First-principles data

According to r2SCAN, zinc-blende BePo (F-43m) has a cell volume per atom of 25 Å^3/atom.
At the r2SCAN level, Na3AgS2 (Ibam) shows a cell volume per atom of 23 Å^3/atom. As measured, it has a volume of 23.06 Å³/atom (diffraction).
According to r²SCAN+U, Ba16Co15FeO48 (P1) has a cell volume per atom of 13 Å^3/atom.
According to HSE06, HgWO4 (C2/c) has a cell volume per atom of 14 Å^3/atom. Experiment gives HgWO4 (C2/c) a volume of 13.47 Å³/atom (295 K, diffraction).
According to r2SCAN, HfPt5Al (P4/mmm) has a cell volume per atom of 16 Å^3/atom.
According to r2SCAN, LiTi3Rh4 (R-3m) has a cell volume per atom of 14 Å^3/atom.
According to PBEsol, CaPd2As (Pnma) has a cell volume per atom of 18 Å^3/atom.
At the r2SCAN level, Ti6O (P-31m) shows a cell volume per atom of 15 Å^3/atom. When it is measured, the volume is 15.43 Å³/atom (diffraction).
At the r2SCAN level, KU3O9 (P6/mmm) shows a cell volume per atom of 18 Å^3/atom.
At the r²SCAN+U level, Li2V3Si3O10 (C2/c) shows a cell volume per atom of 11 Å^3/atom.
At the r²SCAN+U level, TmCu4Al7O16 (P2/m) shows a cell volume per atom of 10 Å^3/atom.
At the HSEsol level, Sc16GaGe7Se32 (P-43m) shows a cell volume per atom of 25 Å^3/atom.
According to r²SCANh, Li16Tl15Zn16PdS32 (P1) has a cell volume per atom of 21 Å^3/atom.
At the r2SCAN level, Sc3Se2S (Immm) shows a cell volume per atom of 20 Å^3/atom.
According to r2SCAN, Sc3GaO6 (R-3) (no spin) has a cell volume per atom of 11 Å^3/atom.
At the r²SCANh level, Ba3Sn13O16 (P-6) (without spin polarization) shows a cell volume per atom of 19 Å^3/atom.
At the r²SCAN+rVV10 level, BiAuTe (C2/m) shows a cell volume per atom of 29 Å^3/atom.
According to r2SCAN, full-Heusler Rh2MnGe has a cell volume per atom of 14 Å^3/atom.
According to r2SCAN, CaLu2Co9 (R-3m) has a cell volume per atom of 14 Å^3/atom.
At the r2SCAN level, Ca10AlTi8TaSi10O50 (P-1) shows a cell volume per atom of 12 Å^3/atom.
At the r2SCAN level, SrNb15C8 (Cm) shows a cell volume per atom of 15 Å^3/atom.
According to r²SCAN+U, AgMnVO4 (Pnma) has a cell volume per atom of 13 Å^3/atom.
At the r2SCAN level, ZrTiAg (I4mm) shows a cell volume per atom of 19 Å^3/atom.
According to r²SCAN+rVV10, MgCdZn2Se4 (I-42m) has a cell volume per atom of 25 Å^3/atom.